DFT results

According to PET-OMat-S (machine-learned potential), Al5N2P2As in R3m (-2% uniaxial strain along [1-100]) has a V/N of 16.7 Å3/atom.
At the PBEsol level, AgAu3 in Pmm2 (under 1.5 GPa pressure) shows a V/N of 16.8 Å3/atom.
At the optB88-vdW level, Cd5Se4Te in I4/m shows a V/N of 25.1 Å3/atom.
At the r2SCAN level, As4Hf3 in I-43d shows a V/N of 19.0 Å3/atom.
According to r2SCAN, AlTi2 in P63/mmc has a V/N of 16.4 Å3/atom.
At the SevenNet-l3i5+D3(BJ) (machine-learned potential) level, CCuN in P6mm shows a V/N of 15.8 Å3/atom.
At the PBEsol level, Pt2ScZn in I4/mmm shows a V/N of 15.3 Å3/atom.
At the WC level, B19 MoRh shows a V/N of 14.4 Å3/atom.
When unstrained AgInO2 (R-3m) is measured, the volume is 14.63 Å³/atom (diffraction). According to HSE06, delafossite AgInO2 in R-3m (+2.4% uniaxial strain along [1-100]) has a V/N of 15.0 Å3/atom.
At the PBEsol level, MgZnSn2P3Sb in P1 shows a V/N of 25.5 Å3/atom.
According to r2SCAN+D4, AgLaTe2 in R-3m has a V/N of 31.3 Å3/atom.
According to HSE06, V4CoAg in P4/mmm has a V/N of 13.2 Å3/atom.
At the MACE-MPA-0+D3(BJ) (machine-learned potential) level, Al4SiGe3P4 in Cm shows a V/N of 20.9 Å3/atom.
When unstrained CoPt (P4/mmm) is measured, the volume is 13.34 Å³/atom (diffraction). At the revTPSS level, L10 CoPt (ε_[001] = +1%, uniaxial) shows a V/N of 13.1 Å3/atom.
At the vdW-DF2 level, Nb3Ti in P4/mmm shows a V/N of 18.9 Å3/atom.
According to TM, CTaTiZn in R3m has a V/N of 13.8 Å3/atom.
At the r2SCAN level, Ca2S3Y in P-3m1 (ε_[0001] = +3%, uniaxial) shows a V/N of 22.5 Å3/atom.
At the r2SCAN level, RuAl3 in P4/nmm shows a V/N of 14.3 Å3/atom.
At the r2SCAN level, InLaSrZn3 in P3m1 shows a V/N of 25.6 Å3/atom.
At the r2SCAN+rVV10 level, Au3Ni in P4/mmm (-1.5% (001) biaxial strain) shows a V/N of 15.4 Å3/atom.
At the PET-MAD-S 1.6 (machine-learned potential) level, ordered Sc0.5Al0.5N in Pmc21 (remark: doubtful: it relaxed to a cell whose proportions differ from the given one's by over 8%) shows a V/N of 12.2 Å3/atom.
According to PBEsol, CaZn2Cu4 in I4/mmm has a V/N of 14.3 Å3/atom.
At the r2SCAN level, O6Se2Sn in P21/c (+1.2% (100) biaxial strain) shows a V/N of 15.3 Å3/atom.
At the PET-MAD-S 1.6 (machine-learned potential) level, Al2CuLiS4 in I-4 shows a V/N of 19.0 Å3/atom.
At the HSE06 level, Zr8Pt2AgAu in I4/mmm (-1.6% biaxial strain in the (100) plane) shows a V/N of 20.2 Å3/atom.
At the HSE12s level, CuGa2Pd3 in P4/mmm shows a V/N of 14.1 Å3/atom.
According to HSE06, Al2C4MoTi5 in P-3m1 has a V/N of 12.4 Å3/atom.
At the HSE06 level, CdLu2O6Si in R-3 shows a V/N of 11.5 Å3/atom.
At the PET-MAD-S 1.6 (machine-learned potential) level, ordered Ba0.25Sr0.75HP in Imm2 shows a V/N of 22.9 Å3/atom.
Experiment gives unstrained AsGa (F-43m) a volume of 22.59 Å³/atom (diffraction). At the SevenNet-0+D3(BJ) (machine-learned potential) level, AsGa (+2% (110) biaxial strain) shows a V/N of 23.4 Å3/atom.
According to PBEsol, HfZr2Zn3Al6 in C2/m has a V/N of 16.4 Å3/atom.
At the MS0 level, BeCdGe2P4 in I-4 shows a V/N of 19.8 Å3/atom.